DFT results

[RPBE] tetragonal CuO (P42/mmc, No. 131): volume = 11.6 Å³ per atom [experimental value: CuO (C2/c): volume = 10.13 Å³/atom (diffraction)]
[GGA-PBE] rhombohedral NbTaLiNaO6 (R3, No. 146), +3.6% biaxial strain in the (0001) plane: volume = 12.3 Å³ per atom
[GGA-PBE] rhombohedral GaIn6P7 (R3m, No. 160) (remark: doubtful: it includes the strain energy of another functional's geometry): energy of formation = -0.26 eV per atom
[PW91] rhombohedral Zn3CdTe4 (R3m, No. 160): theoretical smallest direct gap = 0.700 eV
[PET-OMat-S (machine-learned potential)] tetragonal AlCu2Ta (P4mm, No. 99): volume = 14.2 Å³ per atom
[DFT-LDA] monoclinic ZnSnSeTe (Pm, No. 6): density of states within about 0.2 eV of the Fermi level = 0.140 states/eV per atom
[PBE+D4] rhombohedral In2TeSe (R3m, No. 160): energy of formation = -0.36 eV per atom
[SevenNet-0+D3(BJ) (machine-learned potential)] tetragonal Al2YLaO6 (I-42m, No. 121), -1.6% uniaxial strain along [100]: energy relative to the unstrained cell = 2.235 meV/atom, uniaxial stress, positive in tension = -4.311 GPa
[GGA-PBEsol] trigonal Ga2AlIn3N6 (P31m, No. 157), -1.5% uniaxial strain along [0001]: volume = 13.1 Å³ per atom
[PET-MAD-S 1.6 (machine-learned potential)] ferroelectric NaNO2, +4.5% shear strain between [001] and [100] (remark: without LO-TO splitting): top optical phonon = 1329 cm⁻¹ [experimental value: unstrained NaNO2 (ferroelectric, Imm2): highest zone-centre phonon = 1320 cm⁻¹ (298 K, A1 internal mode nu1, only TO modes listed)]
[MACE-MPA-0 (machine-learned potential)] CoNiAl2 (P4/mmm), at 12 GPa: volume = 11.1 Å³ per atom
[GGA-PBEsol] In3Ga2P5 (R3m), -4.5% biaxial strain in the (0001) plane: strain normal to the (0001) plane = 2.598 %
[PBE+U] trigonal MnAg2O2F (P-3m1, No. 164): volume = 12.9 Å³ per atom
[optB88-vdW] orthorhombic SnGeSi2O8 (Cmmm, No. 65), +1.6% biaxial strain in the (001) plane: hole mass (harmonic mean over directions) = 1.484 m_e
[GGA-PBE] tetragonal Nb2MgO6 (P42/mnm, No. 136): energy of formation = -2.75 eV per atom [experimental value: Nb2MgO6 (Pbcn): formation enthalpy = -2576 kJ/mol (powder, DSC heat of reaction of MgO with Nb2O5)]
[PET-OMAD-S (machine-learned potential)] TiSiC2 (R3m), +0.8% uniaxial strain along [0001] (remark: without LO-TO splitting): top optical phonon = 735 cm⁻¹
[PET-OMAD-S (machine-learned potential)] sperrylite (PtAs2): shear modulus (Hill average) = 76.95 GPa, Young's modulus (Hill average) = 195.7 GPa, elastic constant C11 = 274.5 GPa, elastic constant C12 = 76.67 GPa, elastic constant C44 = 65.00 GPa, Poisson's ratio (Hill average) = 0.271
[PBE+rVV10L] rhombohedral In2NS (R-3m, No. 166): theoretical band gap = 0.00 eV
[GGA-PBE] monoclinic In2CdMg2SiO8 (Cm, No. 8), -1.6% biaxial strain in the (001) plane: mean electron mass = 0.27 electron masses
[GGA-PBEsol] rhombohedral NbTaLi2O6 (R3, No. 146), +2% biaxial strain in the (0001) plane: theoretical band gap = 3.41 eV
[vdW-DF-cx] LuCu2Li (Fm-3m): volume = 16.2 Å³ per atom
[GGA-PBE] ZnSe (P63mc), on the lattice of ZnS: theoretical smallest direct gap = 1.786 eV [experimental value: unstrained ZnSe (wurtzite, P63mc): band gap = 2.8 eV]
[PBE+U] tetragonal FeMn2Rb5O6 (I-42d, No. 122): lattice constant a = 8.898 Å, lattice constant c = 15.01 Å
[MACE-MPA-0 (machine-learned potential)] monoclinic Y2Sc5N7 (C2/m, No. 12): volume = 12.5 Å³ per atom